DFT results

According to DFT (LDA), the strontium zinc oxide Sr₂ZnO₃ [Immm, #71] has a calculated direct band gap of 0.914 eV.

At the DD-RSH-CAM level, ScInAl2N4 [R-3m] (at 10 GPa) shows a calculated direct band gap of 4.100 eV.

According to PBE0, Cs1 H1 Se1 [Pm, #6] has a calculated direct band gap of 4.255 eV.

According to DFT-r2SCAN, In1 O4 P1 [Cmmm, #65] has a calculated direct band gap of 1.818 eV.

At the DFT-HSE06 level, Al1 As1 In3 N2 P1 [P1, #1] (under uniaxial strain of -2% in the [001] direction) shows a calculated direct band gap of 1.042 eV, an E_strained − E_unstrained of 2.976 meV atom⁻¹ and an axial stress under uniaxial loading (tensile positive) of -2.476 GPa.

At the MN12-SX level, F1 H1 O1 Zn1 [Pnma, #62] (sheared by +1.5% between the [100] and [010] axes) shows a calculated direct band gap of 4.583 eV.

At the DFT-HSE06 level, the cadmium mercury zinc telluride CdHgZn₂Te₄ [P3m1, #156] shows a calculated direct band gap of 1.112 eV.

At the DFT-PBEsol level, the barium strontium indium oxide BaSrIn₄O₈ [P3̄1m, #162] shows a calculated direct band gap of 1.188 eV.

At the DFT-HSE06 level, wurtzite CdS [P6₃mc, #186] (uniaxial [11̄00] strain of +1.5%, laterally clamped) shows a calculated direct band gap of 1.933 eV. As measured, unstrained CdS (P63mc) has a band gap of 2.42 eV.

At the DFT-HSE06 level, NaLiZnS2 [P3m1] shows a calculated direct band gap of 3.035 eV. When NaLiZnS2 (alloy, P-3m1) is measured, the band gap is 3.41 eV (UV-Vis transmission).

At the DFT-HSE06 level, TlGaSSe [C2/m] (+3% uniaxial strain along [100], other dimensions held) shows a calculated direct band gap of 1.390 eV.

According to DFT-HSE06, Al3 B1 N2 P2 [Cm, #8] (constrained to the Al₃BN₂As₂ lattice) has a calculated direct band gap of 1.250 eV.